At the DFT-PBEsol level, monoclinic NaO3 [No. 4] (-1% uniaxial strain along [001]) (remark: without LO-TO splitting) shows a highest optical phonon frequency at Γ of 1066 cm⁻¹.
According to DFT (LDA), monoclinic Mg4Zn2S4TeSe [No. 8] (+1.5% shear strain between [001] and [010]) has an E(ε) − E(0) of 0.258 meV/atom and a tangential stress of 0.244 GPa.
According to SevenNet-0 (machine-learned potential), tetragonal BaIrNiAs2 [No. 119] has a lowest q = 0 optical phonon frequency ν_opt (minus sign if imaginary) of 47.53 cm⁻¹.
According to DFT-PBEsol, monoclinic Ba2CaSnSeS3 [No. 6] has an enthalpy of formation of -1.68 eV/atom.
According to DFT-PBEsol, tetragonal FeCuAl [No. 129] has an enthalpy of formation of -0.23 eV/atom.
According to DFT (LDA), hexagonal Rb2NaP [No. 194] has a V/N of 30.9 Å³ per atom.
According to DFT-PBEsol, famatinite Cu3SbS4 (-2% uniaxial strain along [100]) has a V/N of 18.9 Å³ per atom. Measurements on unstrained Cu3SbS4 (I-42m) find a volume of 19.55 Å³/atom (diffraction).
According to DFT-PBEsol, Ti6In2P [P-62m] has a V/N of 17.2 Å³ per atom.
At the DFT-r2SCAN level, hexagonal SrPt6B2 [No. 191] shows a phonon-limited basal-plane resistivity at 300 K of 9.258 micro-ohm cm, an e-ph resistivity at 300 K (I ∥ c) of 7.110 micro-ohm cm, a λ of 0.193 and a mean free path le of conduction electrons at 300 K of 19.72 nm.
At the DFT-r2SCAN level, triclinic Cu2InGaSeTe3 [No. 1] (at 6 GPa) shows a unit cell dimension a of 5.845 angstrom, a lattice parameter b of 5.856 angstrom, a length of lattice vector c of 7.160 angstrom, a ρ of 6.418 g/cm³, an average nearest-neighbor distance of 2.437 angstrom and an average distance from the Cu site to its first coordination shell of 2.863 angstrom.
At the B3PW91 level, monoclinic BaSrC2O6 [No. 6] (remark: doubtful: it includes the strain energy of another functional's geometry) shows a BaCO3–SrCO3 mixing energy (P21/m endmembers as reference) of 9.047 meV/atom.
According to DFT-r2SCAN, monoclinic YN2 [No. 15] has a λ of 0.734 and a mean free path le of conduction electrons at 300 K of 3.164 nm.
According to PET-OMat-S (machine-learned potential), TiRu2In [Fm-3m] has a V/N of 15.7 Å³ per atom.
At the DFT-r2SCAN level, orthorhombic MgScTiCSn [No. 47] (+2.25% uniaxial strain along [010], other dimensions held) (remark: without LO-TO splitting) shows a highest optical phonon frequency at Γ of 562 cm⁻¹.
According to r2SCAN+rVV10, V4MoAl [P4/mmm] has a density of electronic states g(E) within roughly 0.2 eV on either side of the Fermi level of 0.783 states/eV per atom.
According to DFT-PBEsol, MnCoZn4 [P4/mmm] has a density of electronic states g(E) within roughly 0.2 eV on either side of the Fermi level of 0.535 states/eV per atom, a spin polarisation near the Fermi level of -16.92 %, a Hill-averaged shear modulus GH of 51.84 GPa, a Young's modulus (Voigt–Reuss–Hill average) of 136.8 GPa, a single-crystal elastic constant C11 of 196.2 GPa and a single-crystal elastic constant C12 of 78.70 GPa.
At the DFT-PBEsol level, monoclinic AgP3O6 [No. 10] shows a ρ of 3.459 g/cm³, an average nearest-neighbor distance of 1.739 angstrom, a unit cell dimension a of 4.682 angstrom, a lattice parameter b of 4.843 angstrom, a length of lattice vector c of 6.430 angstrom and a lattice angle β of the conventional cell of 102.2 degrees.
According to TM, cubic BeTe [No. 216] (+1.5% uniaxial strain along [001], other dimensions held) has an E(ε) − E(0) of 1.540 meV/atom and a σ_uniaxial (tensile > 0) of 1.498 GPa.
At the LAK level, tetragonal NbMo2Pt [No. 123] shows a density of electronic states g(E) within roughly 0.2 eV on either side of the Fermi level of 0.952 states/eV per atom and a mean magnitude of the group velocity on the Fermi surface of 4.955 10⁵ m/s.
At the PET-OMAD-S (machine-learned potential) level, monoclinic Sn3Pb3S2Se4 [No. 5] shows a V/N of 26.4 Å³ per atom.
According to DFT-HSE06, rhombohedral BaPdAlIn [No. 160] (on the lattice of BaPdZnIn) has a calculated electronic band gap of 0.00 eV.
According to DFT-r2SCAN, monoclinic Cs2CaCd2S4 [No. 12] (-1.2% uniaxial strain along [100]) has a V/N of 29.1 Å³ per atom.
At the r2SCAN+rVV10 level, trigonal HfVS2Te2 [No. 164] shows a density of electronic states g(E) within roughly 0.2 eV on either side of the Fermi level of 0.629 states/eV per atom, a spin polarisation near the Fermi level of 69.68 % and a largest on-site spin moment of 1.595 Bohr magnetons.
At the MS-PBEl level, tetragonal Ti2TaSi2 [No. 127] shows a V/N of 15.3 Å³ per atom.